r2SCAN+rVV10 predicts that chalcopyrite lithium gallium telluride has a volume of 30 Å3/atom.
r2SCAN predicts that alpha-lanthanum dicarbide has a mass per unit volume of 5.27 g/cm3, a decomposition energy (negative if stable) of -14 meV per atom, an E_coh of 6.71 eV/atom and a density of states at the Fermi energy of 0.33 per eV per atom. Experimentally, it has a density of 5.3 g/cm³ (C11 type, tetragonal).
r2SCAN predicts that AlOTi3 [Cmcm, #63] has a volume of 14 Å3/atom.
an estimate of Ce³⁺'s light (PBEsol ΔSCF and a learned potential's force constants) gives Cl4Gd2S [C2/c, #15] an estimated Stokes shift of the Ce³⁺ emission of 0.16 eV and an estimated FWHM of each of the two Ce³⁺ emission bands at 300 K of 159 meV.
HSE06 predicts that CaHg2Te4Zn [I-4, #82] has a theoretical Eg of 1.4 eV.
r2SCAN+rVV10 gives GeSc2(1 1 2) surface [Pnma, #62] a work function φ of 3.7 eV.
HSEsol predicts that Al4Cu8In4OS15 [P1, #1] (spin-paired calculation) has a volume of 19 Å3/atom.
r2SCAN+rVV10 predicts that NbSb8Te7U8(0 0 1) surface [I4mm, #107] has a γ_surf of 0.5 J m-2.